- MgCd3Se4 in P-43m: HSE06 computed energy gap 2.01 eV
- Cs3TeO4F in P-43m, +3% (111) biaxial strain, out-of-plane dimension fixed: rMS-RPBEl computed minimum direct band gap 3.546 eV
- Zr2Co2Cu in Immm: HSE06 computed energy gap 0.00 eV
- Ga2Se2Te in R3m: optB88-vdW cell volume per atom 24.8 Å3/atom; vs lab value: Ga2Se2Te (I41md): volume 28.26 Å³/atom (diffraction)
- PbB2SnO6 in R-3, uniaxial strain ∥ [0001]: +1%: r²SCAN (remark: without LO-TO splitting) top zone-centre optical mode 1233 cm^-1
- Rb5AgO2Te in P4/mmm: r²SCAN E_f -1.11 eV atom⁻¹
- GeBi2S4 in R-3m: LDA (remark: without LO-TO splitting) top zone-centre optical mode 273 cm^-1
- AgZnInS3 in Cm, on the lattice of AgCdInS3: MS2 computed minimum direct band gap 0.563 eV
- ordered La3As1.5P0.5 in Cm, uniaxial strain ∥ [100]: +0.5%: GGA-PBEsol computed energy gap 0.00 eV
- In3NbS4 in I-43m: HSE06 computed energy gap 2.59 eV
- CsRbSe in F-43m: rSCAN (remark: doubtful) harmonic average of the effective mass of holes over crystal directions 2.332 m₀
- Ca2Mg3La in P4/mmm: GGA-PBEsol c-axis resistivity–mean free path product 27.31 10⁻¹⁶ Ω m²
- Ti6AlSn in P4/mmm: optB88-vdW computed energy gap 0.00 eV
- CaCuGa6 in P4/mmm: MACE-MPA-0 (machine-learned potential) cell volume per atom 19.0 Å3/atom
- Sc3TaO7 in C2221: r²SCAN E_f -3.57 eV atom⁻¹
- TiZn2Ge in P4/mmm: r²SCAN density 7.099 g/cc, mean nearest-neighbour distance 2.698 Å, lattice parameter along the a axis 3.815 Å, lattice constant c 4.037 Å, mean distance between the titanium site and the 12 closest atoms 2.751 Å
- Lu2PdZnO6 in R-3: MACE-MPA-0 (machine-learned potential) G_VRH 48.38 GPa, polycrystalline Young's modulus (Hill) 129.3 GPa, elastic tensor component C11 230.7 GPa, elastic tensor component C12 127.2 GPa, elastic tensor component C13 77.39 GPa, elastic tensor component C33 181.8 GPa
- ordered Sn0.375Si0.125Ge0.5 in Amm2: SevenNet-0 (machine-learned potential) (remark: without LO-TO splitting) top zone-centre optical mode 314 cm^-1
- ordered Sc0.5Al0.5N in P4/mmm, -2.4% (001) biaxial strain: r²SCAN computed energy gap 1.03 eV
- BaMg3Te4 in Pm-3m: r²SCAN computed energy gap 0.35 eV
- ScCdPt2In2 in P-4m2: r²SCAN cell volume per atom 21.8 Å3/atom
- ZrTaNbRu3 in P4mm: MACE-MPA-0 (machine-learned potential) lowest zone-center optical phonon frequency (negative if imaginary) 56.00 cm^-1
- Li2Na2SeTe in P4mm: r²SCAN (remark: without LO-TO splitting) top zone-centre optical mode 373 cm^-1
- TaVIr2 in I-4m2: PET-OMat-S (machine-learned potential) G_VRH 99.46 GPa, polycrystalline Young's modulus (Hill) 264.7 GPa, elastic tensor component C11 358.2 GPa, elastic tensor component C12 250.4 GPa, elastic tensor component C13 191.5 GPa, elastic tensor component C33 366.8 GPa
- Sc2BiAsO6 in R3m: GGA-PBEsol E_f -2.39 eV atom⁻¹
- K2HgBr3Cl in Cm: GGA-PBEsol lowest zone-center optical phonon frequency (negative if imaginary) 27.00 cm^-1, relative permittivity ε_r (electronic contribution, averaged over directions) 3.582, directionally averaged long-wavelength refractive index 1.893
- AgGaTe2 in P1: HSE06 (remark: doubtful: it relaxed to a cell whose proportions differ from the given one's by over 8%) E_f -0.30 eV atom⁻¹; vs lab value: AgGaTe2 (I-42d): formation enthalpy -119.6 kJ/mol (298 K, EMF)
- ordered Ga0.625In0.375As in P3m1: GGA-PBEsol lowest zone-center optical phonon frequency (negative if imaginary) 24.80 cm^-1
- Sc4GaAlN6 in Amm2: r²SCAN harmonic average of the effective mass of holes over crystal directions 0.348 m₀
- As2Se3 in P-3m1: rev-vdW-DF2 cell volume per atom 23.6 Å3/atom; vs lab value: As2Se3 (P21/c): volume 25.93 Å³/atom (diffraction)
- NiSbAs in P21/c: PET-OMAD-S (machine-learned potential) cell volume per atom 18.3 Å3/atom
- CaC2-type SrC2, -0.5% (100) biaxial strain: LDA energy relative to the unstrained structure 0.583 meV/atom, average in-plane stress (tensile positive) -0.802 GPa